Simulation summary

crystal & symmetry & case & functional & remark & result & lab value \\
\hline
Ga2AlAs3 & Imm2 & (010) surface, 12.2 Å film & HSE06@PBE & - & calculated smallest direct gap 1.869 eV & - \\
fcc aluminum & - & - & r2SCAN meta-GGA & - & density of states within about 0.4 eV of the Fermi level 0.392 states/eV per atom & - \\
TiHfCSi & Pmc2_1, orthorhombic & B_C, on 1 of 8 sublattice sites & DFT (PBE) & - & substitution energy -1.3 eV & - \\
SnTiPb2O6 & I4mm, tetragonal & - & MACE-MPA-0 (machine-learned potential) & - & shear modulus (Hill average) 17.57 GPa; Young's modulus (Hill average) 48.95 GPa; elastic constant C11 204.4 GPa; elastic constant C12 48.55 GPa; elastic constant C13 47.46 GPa; elastic constant C33 74.02 GPa & - \\
GeSi5 & Pmma, orthorhombic & As_Si (site 2 of 5), on 1 of 40 sublattice sites & GFN1-xTB (tight binding) & - & calculated widest gap near the Fermi level 0.353 eV; calculated gap between filled and empty levels 0.000 eV & - \\
Ge2N2O(0 1 0) slab & Cmc2_1, orthorhombic & thickness t = 5.8 Å & DFT (PBE) & - & electron affinity 5.0 eV & - \\
ordered TaSi0.5Ge0.5 & Pmm2, orthorhombic & - & r2SCAN meta-GGA & - & lattice constant a 3.249 Å; lattice constant b 4.018 Å; lattice constant c 5.000 Å & - \\
CoPtAl2 & P4/mmm & (110) surface, 6.4 Å film & DFT (PBE) & - & surface energy 1.4 J/m² & - \\
In2Ga4P3Sb3 & Pmm2 & Cd substituting for In, 1 in 4 & r2SCAN meta-GGA & - & lattice constant a 4.062 Å; lattice constant b 12.83 Å; lattice constant c 5.941 Å; mean distance from the doped site to its 4 nearest neighbours 2.706 Å; change in volume per atom -1.083 % & - \\
LiNO3 & R-3c & - & HSE06 hybrid DFT & - & calculated band gap 5.0 eV & - \\
Mo2Ta2SSe7 & P3m1, trigonal & As_Se (site 4 of 7), doped with 14.3% arsenic & DFT-LDA & doubtful & density of states within about 0.4 eV of the Fermi level 0.539 states/eV per atom & - \\
BN & P-6m2 & - & DFT-LDA & - & calculated band gap 4.2 eV & optical gap = 6.04 eV (deep-UV cryogenic micro-photoluminescence of the exciton) \\
GaS & R-3m & sheet, 3 layers & PBE+D4 & - & ionization energy 5.8 eV & GaS (P63/mmc): ionisation energy = 6.5 eV \\
delafossite silver gallium oxide(11-20) slab & R-3m, rhombohedral & thickness t = 4.5 Å & r2SCAN meta-GGA & - & mean distance to the nearest neighbour 1.921 Å; distance between the film's outermost nuclei 3.049 Å; shortest distance between two atoms 1.822 Å & - \\
Rh2CuAl & Pmm2 & - & DFT (PBEsol) & - & lattice constant a 2.724 Å; lattice constant b 3.646 Å; lattice constant c 5.271 Å; density 9.399 g/cm³; mean distance to the nearest neighbour 2.577 Å; mean distance from Rh to its 12 nearest neighbours 2.656 Å & - \\
Cu2NCl(1 0 0) slab & C2, monoclinic & thickness t = 9.5 Å & DFT (PBEsol) & - & mean distance to the nearest neighbour 1.882 Å; distance between the film's outermost nuclei 8.870 Å; shortest distance between two atoms 1.748 Å & - \\
Zn4CdSSe4 & Imm2, orthorhombic & - & DFT (PBE) & - & formation energy -0.7 eV per atom & - \\
rocksalt sodium bromide & - & Hg_Na, on 1 of 16 sublattice sites & PBE+D3(BJ) & doubtful: it includes the strain energy of another functional's geometry & substitution energy 3.4 eV & - \\
willemite-II silicon nitride & I-43d, cubic & neutral V_Si, 28-atom supercell & DFT-LDA & - & net spin moment of the cell 4 μB; largest spin moment on one atom 0.601 μB & - \\
Al3CuPt(11-20) slab & P3m1, trigonal & thickness t = 4.2 Å & DFT-LDA & - & density of states within about 0.2 eV of the Fermi level 0.449 states/eV per atom & - \\
FeTi & Pm-3m, cubic & - & r2SCAN meta-GGA & - & volume 13 Å³ per atom & volume = 13.18 Å³/atom (diffraction) \\
phenacite-type germanium nitride & - & O_N (site 1 of 2), doped with 3.12% oxygen & DFT (PBEsol) & - & lattice constant a 8.075 Å; lattice constant c 3.098 Å; mean distance from the doped site to its 3 nearest neighbours 1.921 Å; change in volume per atom 0.943 % & - \\
indium monoselenide & R3m, rhombohedral & 2D sheet, number of layers: 3 & TPSS & - & electron affinity 4.6 eV & InSe (layered, R3m): electron affinity = 4.45 eV (few layers) \\
AlInCu2O4 & Pnnm, orthorhombic & neutral V_In, 32-atom supercell, referenced to the pure elements & r2SCAN meta-GGA & doubtful: it includes the strain energy of another functional's geometry & formation energy 6.2 eV & - \\
ZnCd4S3Se2(1 0 0) slab & Imm2, orthorhombic & thickness t = 8.2 Å & HSE06+D3(BJ) & - & ionization energy 6.5 eV & - \\
AlGaInN3(0 1 0) slab & Cm, monoclinic & thickness t = 4.9 Å & DFT-LDA & - & electron affinity 4.5 eV & - \\
Ga2Al3As5 & Cm & Si substituting for Ga (site 1 of 2), 1 in 6 & DFT-LDA & - & calculated widest gap near the Fermi level 0.477 eV; calculated gap between filled and empty levels 0.000 eV & - \\
Si3Ge & P-4m2 & - & GFN1-xTB (tight binding) & - & volume 23 Å³ per atom & - \\
zircon-type scandium arsenate & I4_1/amd, tetragonal & - & SevenNet-l3i5+D3(BJ) (machine-learned potential) & - & volume 12 Å³ per atom & - \\
CuAgBr2(11-20) slab & R3m, rhombohedral & thickness t = 8.4 Å & PBE+U & doubtful: it includes the strain energy of another functional's geometry & surface energy 0.0 J/m² & - \\
rubidium hexafluoroarsenate & R-3, rhombohedral & - & r2SCAN meta-GGA & - & lattice constant a 7.420 Å; lattice constant c 7.453 Å; density 3.847 g/cm³; mean distance to the nearest neighbour 1.896 Å; shortest distance between two atoms 1.746 Å & a = 7.497 Å (single crystal, single-crystal X-ray diffraction) \\
CSi2 & P3m1, trigonal & - & DFT (PBEsol) & - & density of states within about 0.4 eV of the Fermi level 0.225 states/eV per atom & - \\